With WC, we obtain for AlScYN3 [P3m1] (remark: doubtful: the gap is so narrow that the bands may be inverted) a reciprocal of the direction-averaged inverse hole effective mass of 0.428 m0.
Calculations on Sn2Ge2SSe3 [R-3m] with PET-MAD-S 1.6 (machine-learned potential) yield a Hill shear modulus of 31.03 GPa, a polycrystalline Young's modulus (Hill) of 78.49 GPa, an elastic constant C11 of 93.15 GPa, an elastic constant C12 of 28.88 GPa, an elastic constant C13 of 43.11 GPa and an elastic constant C33 of 83.87 GPa.
Calculations on ordered In0.4Ga0.6N [R3m] with r²SCAN0 yield a computed electronic band gap of 2.17 eV. Measurements on In0.4Ga0.6N (alloy, P63mc) find a band gap of 2.05 eV (film, optical transmission).
With PBEsol, we obtain for L12-ordered Au3Cu (remark: doubtful) a DOS within ~0.2 eV of EF of 0.322 states/eV per atom and an avg. Fermi velocity vF of 8.259 10⁵ m/s.
With PET-OMAD-S (machine-learned potential), we obtain for GeBi2Te4 [I-4m2] a lowest zone-centre optic mode frequency (negative when imaginary) of -86.27 cm^-1.
With PBE+D3(BJ), we obtain for tetragonal BiOCl (at 4 GPa) (remark: without LO-TO splitting) an ω_max(Γ) of 476 cm^-1.
Calculations on CdI2-type MgBr2 (+1% biaxial strain in the (0001) plane) with PBE+D3(BJ) yield a perpendicular strain ε⊥ along the (0001) normal of -0.580 %.
With r2SCAN, we obtain for ScFe3Pt3P4 [Amm2] (no spin) a DOS within ~0.4 eV of EF of 0.540 states/eV per atom.
Calculations on LuScSi2O7 [C2] with r2SCAN yield a computed Eg^dir of 5.377 eV.
With SCAN, we obtain for PdCoFe6 [Amm2] a DOS within ~0.2 eV of EF of 0.392 states/eV per atom, a spin polarization near the Fermi level of -31.61 % and a largest atomic spin magnetic moment of 2.944 μ_B.
Calculations on WNbO4 [I-4m2] with PBEsol yield an average volume per atom of 11.1 Å³ per atom.
Calculations on Ni2Ta [I4/mmm] (+2.25% biaxial strain in the (100) plane) with r2SCAN (remark: without LO-TO splitting) yield an ω_max(Γ) of 239 cm^-1.